Calculated properties

GGA-PBE gives SnC in P3m1 a volume of 16 Å³ per atom.
GGA-PBEsol predicts that a 2D form of BiScTe₃ has a mean distance to the nearest neighbour of 2.832 Å, a height between the outermost atoms of 4.376 Å, a lattice constant a of 4.145 Å, a lattice constant b of 23.80 Å and a mean distance from the Sc site to its first shell of neighbours of 2.848 Å.
GGA-PBEsol predicts that monoclinic H₄CoO₂Cl₂ in C2/m has a volume of 12 Å³ per atom. Experiment gives it a volume of 12.02 Å³/atom (5 K, diffraction).
GGA-PBEsol predicts that AgCu2Sn in Pmn21 (+1% biaxial strain in the (001) plane) has a volume of 16 Å³ per atom.
SevenNet-l3i5 (machine-learned potential) predicts that rhombohedral TiZr₂Ge in R-3m (remark: not the ground state) has an elastic constant C11 of 135.5 GPa, an elastic constant C12 of 109.5 GPa, an elastic constant C13 of 101.9 GPa, an elastic constant C33 of 143.1 GPa, an elastic constant C44 of 5.45 GPa and a highest zone-centre vibration of the computed cell of 201.0 cm⁻¹.
GGA-PBEsol predicts that triclinic Te₅Se₇ in P1 (-2% equibiaxial strain in (001)) has a lattice constant a of 5.397 Å, a lattice constant b of 8.040 Å, a lattice constant c of 8.451 Å, a density of 6.132 g/cm³, a mean distance to the nearest neighbour of 2.557 Å and a shortest distance from Se to its first shell of neighbours of 2.450 Å.
GGA-PBEsol predicts that cubic perovskite PbSnO3 in Pm-3m has a volume of 14 Å³ per atom. In the lab, PbSnO3 (Fd-3m) shows a volume of 15.39 Å³/atom (diffraction).
GFN1-xTB (tight binding) gives rhombohedral HfTi₄C₂N₃ in R3m (+1% (0001) biaxial strain, out-of-plane dimension fixed) an energy relative to the unstrained cell of 3.794 meV/atom and a mean in-plane stress, positive in tension of 5.122 GPa.
WC predicts that Ba2LaAsO6 in Fm-3m has a formation energy of -2.7 eV per atom.
GGA-PBEsol gives rutile (titania) (+1.2% equibiaxial strain in (001)) (remark: doubtful) a lowest optical phonon at the zone centre (negative if imaginary) of 26.98 cm⁻¹.
GGA-PBE predicts that orthorhombic ordered AlSe₀.₅S₀.₅ in Pmn2₁ has a hole mass (harmonic mean over directions) of 1.047 m_e.
GGA-PBEsol gives hexagonal silicon carbide (SiC) in P-6m2 (remark: doubtful: it includes the strain energy of another functional's geometry) an energy relative to the Cm structure of 516.9 meV/atom.